Within PBEsol, CdSnO3 (space group R32) (on the lattice of ZnSnO3) is found to have a mean nearest-neighbour (NN) spacing of 2.037 angstrom and an average distance from the Cd site to its 6 nearest neighbors of 2.207 angstrom.
Within rVV10, C8H6S2 (space group P21/c, no. 14) is found to have an average volume per atom of 11.4 A^3/atom. Measurements on it find a volume of 11.96 Å³/atom (173 K, diffraction).
MgCd2ZnS4 (space group P-42m) was studied in GAM, where its heat of formation equals -0.70 eV atom⁻¹.
V4MnIr5 (space group P4/mmm) was studied in r2SCAN, where its density of states within about 0.2 eV of the Fermi energy equals 0.805 states/eV per atom, its spin polarisation near the Fermi level equals 9.67 % and its maximum local spin moment equals 3.921 Bohr magnetons.
S2 Se2 Te3 Zn7 (space group R3m, no. 160) was studied in PET-OMat-S+D3(BJ) (machine-learned potential) (remark: without LO-TO splitting), where its highest phonon wavenumber at q = 0 (without LO–TO splitting) equals 313 cm-1.
Within PBEsol, InTlF6 (indium thallium fluoride) (space group R-3, no. 148) (on the lattice of BiTlF6) (remark: doubtful: it relaxed to a cell whose proportions differ from the given one's by over 8%) is found to have a Debye temperature (elastic) of 234.9 K.
Within PBEsol, intermetallic V6RhGa (space group Pm-3, no. 200) (-1.5% biaxial strain in the (110) plane) is found to have a density of states within about 0.2 eV of the Fermi energy of 1.087 states/eV per atom, an elastic strain energy of 6.837 meV/atom and a mean in-plane stress (negative in compression) of -5.537 GPa.
Within r2SCAN, BaSr3O3 (barium strontium oxide) (space group Imm2, no. 44) (+0.5% biaxial strain in the (001) plane) is found to have an average volume per atom of 27.8 A^3/atom.
intermetallic Ba2AgIn7 (space group P-4m2, no. 115) was studied in WC+SOC, where its density of states within about 0.2 eV of the Fermi energy equals 0.389 states/eV per atom.
Within r2SCAN, Se1 Te1 V6 (space group P3, no. 143) (at 3 GPa) is found to have a density of states within about 0.4 eV of the Fermi energy of 0.583 states/eV per atom.
ZrAu2Al (space group P63/mmc) was studied in SOGGA, where its density of states within about 0.2 eV of the Fermi energy equals 0.472 states/eV per atom.
intermetallic BaSrAu4Sn4 (space group P4mm, no. 99) was studied in PET-OMat-S (machine-learned potential), where its average volume per atom equals 26.7 A^3/atom.
NiRhF6 (nickel rhodium fluoride) (space group P-3, no. 147) was studied in LDA (remark: doubtful: it includes the strain energy of another functional's geometry), where its heat of formation equals -1.84 eV atom⁻¹.
BaCaCd4As4 (barium calcium cadmium arsenide) (space group Cmmm, no. 65) was studied in HSE06, where its photon energy at which the absorption coefficient reaches 10 μm⁻¹ equals 1.562 eV, its reflectivity R(λ = 589 nm) equals 43.47 %, its 589 nm refractive index equals 4.295, its imaginary refractive index (589 nm) equals 1.534, its 193 nm refractive index equals 0.965 and its imaginary refractive index (193 nm) equals 2.087.
Within r2SCAN, stannite-type Cu2HgSnS4 (-4.5% uniaxial strain along [100]) is found to have an average volume per atom of 21.1 A^3/atom.
Within r2SCAN, Pb3SnS4 (lead tin sulfide) (space group Cmmm, no. 65) (at 4.5 GPa) is found to have a longest S bond length in the first coordination shell of 2.939 angstrom and a volume change of -6.734 %.
Within SOGGA11, Sr2PdH4 (strontium palladium hydride) (space group I4/mmm, no. 139) is found to have a Debye temperature (elastic) of 291.7 K.
Sr3Sc4O9 (strontium scandium oxide) (space group R3, no. 146) was studied in r2SCAN, where its heat of formation equals -3.56 eV atom⁻¹.
CsMnSb (cesium manganese antimonide) (space group P4/nmm, no. 129) was studied in PBEsol, where its lattice parameter a equals 4.559 angstrom, its length of lattice vector c equals 9.121 angstrom, its ρ equals 5.423 g/cm³ and its mean nearest-neighbour (NN) spacing equals 3.026 angstrom. In the lab, it shows a = 4.762 Å (powder, 10 K, neutron diffraction).
Within PET-OMat-S (machine-learned potential), Hf1 N8 Si5 (space group I-4, no. 82) (+3% biaxial strain in the (001) plane) is found to have an elastic strain energy of 16.85 meV/atom and a mean in-plane stress (negative in compression) of 8.379 GPa.
O5 Pd1 S2 (space group C2/c, no. 15) (-1.2% biaxial strain in the (010) plane) was studied in rev-vdW-DF2, where its lattice parameter a equals 11.45 angstrom, its unit-cell parameter b equals 6.375 angstrom, its length of lattice vector c equals 6.306 angstrom, its ρ equals 3.616 g/cm³, its mean nearest-neighbour (NN) spacing equals 1.604 angstrom and its shortest bond length from S to its first coordination sphere equals 1.517 angstrom.
intermetallic ScPtCo2 (space group P4/mmm, no. 123) (spins up-up-down-down) was studied in r2SCAN (remark: doubtful: it relaxed to a cell whose proportions differ from the given one's by over 8%), where its density of states within about 0.4 eV of the Fermi energy equals 0.507 states/eV per atom, its maximum local spin moment equals 1.683 Bohr magnetons and its energy relative to the state initialized with parallel spins equals -10.24 meV per Co atom.
intermetallic Au8AgSn2 (space group C2/m, no. 12) (-1.5% uniaxial strain along [100]) was studied in vdW-DF-cx, where its density of states within about 0.4 eV of the Fermi energy equals 0.293 states/eV per atom.
intermetallic SrCaMgAl7 (space group P-4m2, no. 115) (at 2 GPa) was studied in r2SCAN, where its density of states within about 0.4 eV of the Fermi energy equals 0.231 states/eV per atom.